NiAs-type CrSb (P63/mmc): theory against experiment

Band gap
- calculated, revPBE: 0.00 eV
- calculated, rSCAN: 0.00 eV
- calculated, PBE+rVV10L: 0.00 eV
- calculated, AM05: 0.00 eV
- calculated, revTPSS: 0.00 eV
- calculated, r²SCAN: 0.00 eV
- calculated, MS2: 0.00 eV
- calculated, DFT-LDA: 0.00 eV
- calculated, GGA-PBEsol: 0.00 eV
- calculated, WC: 0.00 eV
- calculated, optB88-vdW: 0.00 eV
- calculated, RPBE: 0.00 eV
- calculated, r²SCAN+rVV10: 0.00 eV
- calculated, GGA-PBE: 0.00 eV
- experiment: 0 eV (a metal, no gap)

Volume
- calculated, r²SCAN+rVV10: 20.56 Å³/atom
- calculated, MACE-MPA-0 (machine-learned potential): 21.23 Å³/atom
- calculated, PET-OMat-S (machine-learned potential): 20.51 Å³/atom
- calculated, revTPSS: 19.63 Å³/atom
- calculated, SevenNet-l3i5 (machine-learned potential): 20.48 Å³/atom
- calculated, r²SCAN: 20.88 Å³/atom
- calculated, GGA-PBE: 20.47 Å³/atom
- calculated, r²SCANh: 21.13 Å³/atom
- calculated, SevenNet-0 (machine-learned potential): 20.54 Å³/atom
- calculated, CHGNet 0.3.0 (machine-learned potential): 20.01 Å³/atom
- calculated, GGA-PBEsol: 19.32 Å³/atom
- calculated, DFT-LDA: 18.53 Å³/atom
- experiment: 19.88 Å³/atom (diffraction)

Formation energy
- calculated, SevenNet-l3i5 (machine-learned potential): 0.048 eV/atom
- calculated, DFT-LDA: 0.193 eV/atom
- calculated, GGA-PBE: 0.104 eV/atom
- calculated, r²SCANh: -0.205 eV/atom
- calculated, PET-OMat-S (machine-learned potential): 0.107 eV/atom
- calculated, r²SCAN+rVV10: -0.148 eV/atom
- calculated, GGA-PBEsol: 0.146 eV/atom
- calculated, MACE-MPA-0 (machine-learned potential): 0.091 eV/atom
- calculated, r²SCAN: -0.147 eV/atom
- experiment: -5.999 kJ/mol, or -0.03109 eV/atom (formation enthalpy, powder, 298 K, high-temperature direct synthesis calorimetry)
- experiment: -6 kJ/mol, or -0.031 eV per atom (formation enthalpy, give or take 0.028, at 298 K, by direct synthesis calorimetry)

Debye temperature
- calculated, r²SCAN: 319 K
- experiment: 318 K (single crystal, calorimetric, T^3 term of low-temperature specific heat)

Resistivity at 300 K
- calculated, GGA-PBEsol: 35 μΩ cm
- experiment: 57 μΩ cm (300 K)